First-principles data

PW91 gives a two-dimensional crystal of Re3S5Se (remark: doubtful) an electron work function of 4.21 eV.
PET-OMat-S (machine-learned potential) predicts that NiCO3 in R-3c (-1% uniaxial strain along [11-20]) has an average volume per atom of 9.3 Å³/atom. In the lab, unstrained NiCO3 (R-3c) shows a volume of 8.98 Å³/atom (diffraction).
PBEsol gives Mn2TiO4 in Fd-3m (P = 10 GPa) a magnetization M of 1.41 μB/atom. As measured, Mn2TiO4 (spinel, Fd-3m) at ambient pressure has a saturation moment per atom of 0.0643 μB.
PBE predicts that CoGa3 in P42/mnm (uniaxial [100] strain of +2%, laterally clamped) has a mean density of states in a window of roughly ±0.4 eV centred on EF of 0.408 states/eV per atom, a strain-induced change in total energy of 3.721 meV atom⁻¹ and a σ_uniaxial (tensile > 0) of 3.698 GPa.
PET-OMat-S (machine-learned potential) predicts that MnNi2Ge2 in Cmcm (+5.4% shear strain between [010] and [100]) has a strain-induced change in total energy of 5.684 meV atom⁻¹ and a shear component of the stress tensor of 2.388 GPa.
PBEsol gives Pt2HgCoO4 in P2/m an average volume per atom of 12.2 Å³/atom.
HSE03 predicts that CdZnO2 in P-4m2 has a computed VBM–CBM gap of 1.25 eV.
PBEsol predicts that FeCoO2 in R-3m has a mass per unit volume of 6.583 g/cc and a mean nearest-neighbour (NN) spacing of 2.102 Å.
PBE gives NaScSTe in P21/m (Pm ordering, 56% unlike pairs) a computed VBM–CBM gap of 0.61 eV.
PBE+U gives MgGdEuP2 in Cmc21 a maximum site-projected spin moment of 7.040 Bohr magnetons.
LDA predicts that RbKH4N2 in Pm (+1.5% [100] uniaxial strain) has a strain-induced change in total energy of 0.184 meV atom⁻¹ and a σ_uniaxial (tensile > 0) of 0.445 GPa.
SCAN predicts that face-centered cubic Au has a bulk elastic modulus of 168 GPa. When Au (Fm-3m) is measured, the bulk modulus is 173 GPa (fcc).
LDA predicts that α-Bi (remark: doubtful) has a mean density of states in a window of roughly ±0.2 eV centred on EF of 0.074 states/eV per atom.
PBE+D3(BJ) predicts that Zr2WMoS8 in Pm has a formation energy per atom of -1.12 eV atom⁻¹.
r2SCAN+D3(BJ) gives InGa3S4 in P3m1 ((0001) in-plane biaxial strain of -1%) a mh* (harmonic average over directions) of 0.485 m_e, a strain-induced change in total energy of 2.292 meV atom⁻¹ and a mean in-plane stress σ∥ (positive = tensile) of -1.450 GPa.
PBEsol predicts that Ta4WN5 in P-6m2 (-2% [0001] uniaxial strain) has an average volume per atom of 10.4 Å³/atom.